Computed values

SrCd (Pm-3m) | r2SCAN+D3(BJ) | mean density of states in a window of roughly ±0.2 eV centred on EF 0.671 states/eV per atom | Fermi velocity averaged over the Fermi surface 6.392 10⁵ m/s
ordered W₀.₇₅Mo₀.₂₅S₂ (#44), biaxial ε∥ = +2.25%, (010) plane | GFN1-xTB (tight binding) | theoretical minimum direct band gap 1.316 eV; vs expt.: W0.75Mo0.25S2 (alloy, P63/mmc): optical gap = 1.9 eV (1 layer, reflectance contrast at room temperature)
PdFe (#221) | GGA-PBE (remark: not the ground state) | mean density of states in a window of roughly ±0.2 eV centred on EF 1.428 states/eV per atom | Fermi velocity averaged over the Fermi surface 2.839 10⁵ m/s | spin polarization near EF -83.38 % | largest single-site spin moment (m_max) 3.100 Bohr magnetons; vs expt.: PdFe (CuAuI type, P4/mmm): ordered moment = 2.85 μB (for Fe)
rutile-type CoF₂ | GGA-PBE (remark: not the ground state) | mass density 4.486 g/cm^3 | average distance from each atom to its closest neighbor 2.022 Å | cell length a 4.709 Å | c lattice constant 3.236 Å | average of the 6 shortest interatomic distances from the Co site 2.061 Å; vs expt.: density = 4.43 g/cm³, a = 4.7, c = 3.18 Å (rutile)
AgNiAl₃ (#156) | SevenNet-0 (machine-learned potential) | incompressibility 111 GPa
ZrTiSiGe (#25) | GGA-PBE | average volume per atom 17 Å³/atom
cubic ZrO₂ (#225), at 5 GPa | SevenNet-0 (machine-learned potential) | average volume per atom 11 Å³/atom; vs expt.: ZrO2 (Fm-3m) at ambient pressure: volume = 11.34 Å³/atom (diffraction)
wurtzite GaN, at the lattice parameters of AlN | DFT-LDA | theoretical minimum direct band gap 2.699 eV; vs expt.: unstrained GaN (P63mc): band gap = 3.4 eV (bulk)